Crystal	Symmetry	System	Method	Remark	Result	measured
Ga4Al2P5N	C2, monoclinic	-	PET-OMAD-S+D3(BJ) (machine-learned potential)	-	bulk modulus B 96 GPa	-
wilkmanite (Ni3Se4)	C2/m, monoclinic	(110) surface, 6.9 Å film	GGA-PBE	-	computed band gap 0.0 eV	bulk Ni3Se4 (C2/m): band gap = 0 eV (metallic, no gap)
WMoTe4	Pm, monoclinic	-	PBE+D3(BJ)	-	mean interlayer spacing ⟨d⟩ 6.660 angstrom	-
CrMnAs2	-	(010) slab, about 12 Å thick (on the ordered crystal's own axes), with Fe for the outermost Cr	r²SCAN	doubtful	work function Φ 3.9 eV	-
MoFe	Cmme, orthorhombic	(010) surface, 6.3 Å film	EAM (force field)	-	surface energy 1.7 J/m2	-
H4CdZnO4	P2/m, monoclinic	two-dimensional (2D) nanosheet, 1 layer	rev-vdW-DF2	-	cleavage energy Ecl 0.5 J/m2	-
Zn2STe	P3m1, trigonal	H_i⁰ center, 36-atom cell, from the pure elements	PET-OMat-S (machine-learned potential)	doubtful	formation enthalpy 1.3 eV	-
MoSSe	P-6m2, hexagonal	V_Se⁰ center, 24-atom cell, from the pure elements	LDA	doubtful: it includes the strain energy of another functional's geometry	formation enthalpy 3.1 eV	-
WVO4	Cmmm, orthorhombic	(010) surface, 10.3 Å film	GGA-PBE	-	surface energy 0.7 J/m2	-
Ni2As	P-62m, hexagonal	-	PW91	-	computed band gap 0.0 eV	-
Ge5Si3	Cm	P substituting for Si (site 1 of 3), 16.7% P	GFN1-xTB (tight binding)	-	computed energy gap between occupied and unoccupied states 0.000 eV	-
HfPtSi	Pnma, orthorhombic	(010) surface, 5.8 Å film	PET-OMat-S (machine-learned potential)	-	surface energy 2.1 J/m2	-
TlGeI3	Cmcm	neutral I vacancy (site 2 of 2), 30-atom cell	GGA-PBE	-	computed widest band gap in the vicinity of the Fermi level 1.688 eV; computed energy gap between occupied and unoccupied states 0.000 eV	-
NiAs-type CrSb	P63/mmc	(10-10) surface, 10.3 Å film	SevenNet-l3i5 (machine-learned potential)	-	surface energy 1.0 J/m2	-
BaSrZrTiO6	F-43m	neutral O interstitial, 30-atom cell, from the pure elements	MACE-MPA-0+D3(BJ) (machine-learned potential)	-	formation enthalpy 3.0 eV	-
Mg2TiGeO6	R3, rhombohedral	Bi_Mg center (site 1 of 2), 1 in 8	vdW-DF-C09	doubtful: it includes the strain energy of another functional's geometry	energy of substitution 6.0 eV	-
CuAl3	Pm-3m, cubic	(111) surface, 4.5 Å film	GGA-PBEsol	doubtful	electronic density of states near the Fermi level (within about 0.2 eV) 0.680 states/eV per atom	-
CrMo3C2N2	P-6m2, hexagonal	-	GGA-PBEsol	-	lowest zone-center optical phonon frequency (negative if imaginary) 141.8 1/cm	-
Ge3N4	I-43d, cubic	V_Ge⁰ center, 28-atom cell	GGA-PBE	doubtful	highest spin moment of any atom 0.257 Bohr magnetons	-
Sn2Ge2Se3Te	Pm, monoclinic	two-dimensional (2D) nanosheet, 1 layer	rev-vdW-DF2	-	cleavage energy Ecl 0.5 J/m2	-
rock-salt CsCl	-	(001) surface, 13.8 Å film	r2SCAN+D3(BJ)	doubtful: it includes the strain energy of another functional's geometry	surface energy 0.1 J/m2	-
CuZn	R-3m	(11-20) surface, 3.9 Å film	GGA-PBEsol	-	mean nearest-neighbour distance 2.497 angstrom; geometric slab thickness excluding atomic radii 2.657 angstrom; minimum nearest-neighbour distance 2.380 angstrom	-
HfTiSi2	P2_1/m, monoclinic	(010) surface, 3.7 Å film	GGA-PBE	-	electronic density of states near the Fermi level (within about 0.2 eV) 0.740 states/eV per atom	-
K2PtC2	P-3m1, trigonal	V_Pt⁰ center, 30-atom cell	r²SCAN	-	mean outward relaxation of the nearest neighbours around the defect -0.001 angstrom; max. displacement of host atoms 0.100 angstrom	-
PbSiGe2	Pmn2_1, orthorhombic	(100) surface, 8.4 Å film	GGA-PBEsol	-	ionisation energy 4.7 eV	-
Ta2VC3	P-3m1, trigonal	(10-10) surface, 8.1 Å film	vdW-DF-C09	-	work function Φ 4.0 eV	-
Sc2GaAlN4	P3m1, trigonal	-	B3LYP	-	computed band gap 4.5 eV	-
cuprite (Cu2O)	-	(111) surface, 4.9 Å film	PBE+D3	-	electron affinity χ 4.4 eV	Cu2O (cuprite, Pn-3m): electron affinity = 3.1 eV (300 K, approximate value)
BaSnPCl	R3m, rhombohedral	-	LDA (VWN)	-	computed smallest valence-to-conduction band gap at the same k-point 1.120 eV	-
BaCu2As2	I4/mmm, tetragonal	(101) surface, 3.9 Å film	PBE+D3(BJ)	-	electronic density of states near the Fermi level (within about 0.2 eV) 0.339 states/eV per atom	-
Sc5AlN6	P2/m, monoclinic	-	LDA	-	computed energy gap between occupied and unoccupied states 0.025 eV	-
PdNi	P-6m2, hexagonal	V_Ni⁰ center, 36-atom cell, Ni-rich	SevenNet-l3i5 (machine-learned potential)	-	formation enthalpy 0.9 eV	-